{"compound": "Sb₂SeO₆", "space_group": "Ccce", "method": "MACE-MPA-0 (machine-learned potential)", "volume [Å³/atom]": 13.7}
{"compound": "Pt4Ni3PdAu4In4", "space_group": "I4mm", "method": "HSE", "volume [Å³/atom]": 16.0}
{"compound": "Pt₃NiZr₄Ge₄", "space_group": "Pm", "system": "uniaxial [010] strain of +1.5%", "method": "PET-OMAD-S (machine-learned potential)", "volume [Å³/atom]": 16.5}
{"compound": "tantalum disulfide", "space_group": "R3m", "system": "at a pressure of 6 GPa", "observed": "TaS2 (Fmm2) at ambient pressure: volume 35.06 Å³/atom (diffraction)", "method": "HSE06+D3(BJ)", "volume [Å³/atom]": 16.8}
{"compound": "Fe5Co2Sn", "space_group": "I4/mmm", "method": "MACE-MPA-0 (machine-learned potential)", "remark": "doubtful: it relaxed to a cell whose proportions differ from the given one's by over 8%", "volume [Å³/atom]": 12.7}
{"compound": "BiHfMg₂O₆", "space_group": "R3", "system": "+1.2% (0001) biaxial strain", "method": "PET-MAD-S 1.6 (machine-learned potential)", "volume [Å³/atom]": 12.1}
{"compound": "CuPd5", "space_group": "R32", "method": "PET-OMat-S (machine-learned potential)", "volume [Å³/atom]": 14.8}
{"compound": "copper molybdate-III", "system": "+2% (001) biaxial strain", "observed": "unstrained CuMoO4 (P-1): volume 11.13 Å³/atom (diffraction)", "method": "MACE-MPA-0 (machine-learned potential)", "volume [Å³/atom]": 12.0}
{"compound": "B20 RuGe", "space_group": "P2₁3", "method": "r²SCAN", "volume [Å³/atom]": 14.3}
{"compound": "L12 SnPd₃", "space_group": "Pm3̄m", "system": "-2% (001) biaxial strain", "observed": "unstrained SnPd3 (Pm-3m): volume 15.71 Å³/atom (diffraction)", "method": "TM", "volume [Å³/atom]": 15.5}
{"compound": "diiron silicide", "space_group": "P3̄m1", "method": "LDA", "volume [Å³/atom]": 10.1}
{"compound": "SbS2", "space_group": "C2/m", "method": "rev-vdW-DF2", "volume [Å³/atom]": 25.1}
{"compound": "CdAu₂GeS₃Se", "space_group": "Cm", "method": "r²SCAN", "volume [Å³/atom]": 23.8}
{"compound": "Sn₃NiEu", "space_group": "I4mm", "system": "-0.8% (001) biaxial strain", "method": "PET-OMat-S (machine-learned potential)", "volume [Å³/atom]": 24.2}
{"compound": "LuPdAl", "space_group": "Pnma", "method": "GGA-PBEsol", "volume [Å³/atom]": 18.5}
{"compound": "niobium tetrafluoride", "space_group": "I4/mmm", "system": "+2% (001) biaxial strain", "method": "vdW-DF3-opt1", "volume [Å³/atom]": 13.5}
{"compound": "AgAu2InSb2", "space_group": "P-4m2", "method": "r²SCAN", "volume [Å³/atom]": 23.8}
{"compound": "Al₂LuLaO₆", "space_group": "P3̄m1", "system": "at a pressure of 10 GPa", "method": "HSE", "volume [Å³/atom]": 11.8}
{"compound": "Zn₅BeS₄Te₂", "space_group": "P3m1", "method": "GGA-PBEsol", "volume [Å³/atom]": 21.0}
{"compound": "Pt₂Nb₃Hf₃", "space_group": "Pmm2", "system": "uniaxial [010] strain of -1.5%", "method": "HSE", "volume [Å³/atom]": 18.1}
{"compound": "VNbB₂", "space_group": "P1̄", "method": "PET-OMat-S (machine-learned potential)", "volume [Å³/atom]": 10.4}
{"compound": "Cu₅Pd₄", "space_group": "Immm", "method": "MACE-MPA-0 (machine-learned potential)", "volume [Å³/atom]": 13.6}
{"compound": "CBrN", "space_group": "Pmmn", "method": "SevenNet-l3i5+D3(BJ) (machine-learned potential)", "volume [Å³/atom]": 21.3}
{"compound": "MnCo4Al2In", "space_group": "Pmmm", "method": "r²SCAN", "remark": "doubtful", "volume [Å³/atom]": 12.5}
{"compound": "SnIBr₂", "space_group": "C2/m", "system": "-1% (001) biaxial strain", "method": "rev-vdW-DF2", "volume [Å³/atom]": 41.7}
{"compound": "Cd₂Pb₄Se₃Te₃", "space_group": "Cm", "method": "r²SCAN", "volume [Å³/atom]": 29.8}
{"compound": "SnLaSbO₆", "space_group": "P3̄1c", "method": "r²SCAN", "volume [Å³/atom]": 14.3}
{"compound": "C₂H₆Br₂SSe", "space_group": "P2₁/c", "system": "at a pressure of 1.5 GPa", "observed": "C2H6Br2SSe (P21/c) at ambient pressure: volume 14.88 Å³/atom (100 K, diffraction)", "method": "r2SCAN+D3(BJ)-ATM", "volume [Å³/atom]": 13.7}
{"compound": "AuRb₄I₂Cl", "space_group": "P1̄", "method": "GGA-PBEsol", "volume [Å³/atom]": 43.5}
{"compound": "Sc₂Ca₂O₅", "space_group": "P4/mmm", "method": "mBEEF", "volume [Å³/atom]": 13.8}
{"compound": "GeSi₅", "space_group": "P2/c", "system": "+1% (001) biaxial strain", "method": "HSE", "volume [Å³/atom]": 20.8}
{"compound": "GeSi₂", "space_group": "P6₂22", "method": "r²SCAN", "volume [Å³/atom]": 16.2}